Computed values

crystal	symmetry	case	functional	remark	computed band gap [eV]	expt.
CdAu2F8	P4/mcc, no. 124	-	hybrid DFT (HSE06)	-	3.95	-
BaZr2O5	Pnma	-	hybrid DFT (HSE06)	-	5.56	-
GaHf3N2	P6_3/mmc, no. 194	-	DFT (r2SCAN)	-	0.00	-
Ba3SbP	P2_1/c, no. 14	start: r²SCAN	GW (G₀W₀@r2SCAN)	-	1.39	-
Nb48Si15Sb	P1, no. 1	-	DFT (r2SCAN)	-	0.00	-
Hg7Zn24GeSe32	Cm, no. 8	-	HSEsol	-	1.11	-
Sm2(SeO3)3	P-1	-	r2SCAN+D4	4f levels left out	4.30	-
Li3BN2	P42/mnm	-	hybrid DFT (HSE06)	-	4.67	-
MnBO3	C2/c	-	hybrid DFT (HSE06)	-	2.59	-
Rh2TaGa	I4/mmm, no. 139	-	DFT (r2SCAN)	-	0.00	-
cadmium metastannate (CdSnO3)	Pnma, no. 62	-	hybrid DFT (HSE06)	-	2.57	band gap = 3.0 eV (powder)
Pb3Bi2Te6	R-3m, no. 166	-	hybrid DFT (HSE06)	without spin-orbit coupling	1.00	-
natisite-type Na2TiGeO5	-	-	hybrid DFT (HSE06)	-	5.37	-
columbite-type tin dioxide	-	-	G0W0 with spin-orbit coupling	-	3.70	SnO2 (Pbcn): band gap = 3.74 eV (film, optical transmission)
CoCr2Se4	C2/m, no. 12	-	DFT (r2SCAN)	-	0.43	-
Bi3InTa4O16	P1, no. 1	-	hybrid DFT (HSE06)	-	4.17	-
Ba3PdSb2	Pnma, no. 62	-	G0W0 with spin-orbit coupling	-	0.72	-
CaIrSi3	I4mm, no. 107	-	DFT (r2SCAN)	-	0.00	band gap = 0 eV (a metal, no gap)
cadmium tin phosphide chalcopyrite	-	-	HSE06+D3	-	1.38	band gap = 1.16 eV (300 K, reflectance spectra)
Ga2TeS2	I4_1md, no. 109	-	hybrid DFT (HSE06)	-	3.02	-
Cu3NbTe4	I-42m, no. 121	-	hybrid DFT (HSE06)	-	0.40	-
SbAs3Se6	P2_1/m, no. 11	-	DD-RSH-CAM with spin-orbit coupling	-	0.86	-
Sc2CoGa8	P4/mmm	-	DFT (r2SCAN)	-	0.00	-
AgSbSe	Pnma	-	hybrid DFT (HSE06)	-	0.61	-